{"compound": "magnesium-doped CuAlO2 with a dopant concentration of 10^19.85 cm⁻³, grown at 1080 °C with anion and copper shares of 0.85 and 1 respectively", "method": "r2SCAN", "remark": "in holes, at the solubility limit", "log10 of the maximum achievable doping in cm⁻³": 20.67}
{"compound": "tetragonal ThNI", "space_group": "P4/nmm, No. 129", "method": "rev-vdW-DF2", "average volume per atom [Å³/atom]": 25.9}
{"compound": "trigonal PbSi2O6(10-11) surface", "space_group": "P-31m, No. 162", "method": "r2SCAN+rVV10", "semilocal IP [eV]": 8.23, "semi-local DFT electron affinity (EA) [eV]": 6.58}
{"compound": "tetragonal BaLu2NiO5", "space_group": "P4/mbm, No. 127", "method": "r2SCAN", "average volume per atom [Å³/atom]": 12.6, "experiment": "BaLu2NiO5 (Pnma): volume = 13.13 Å³/atom (diffraction)"}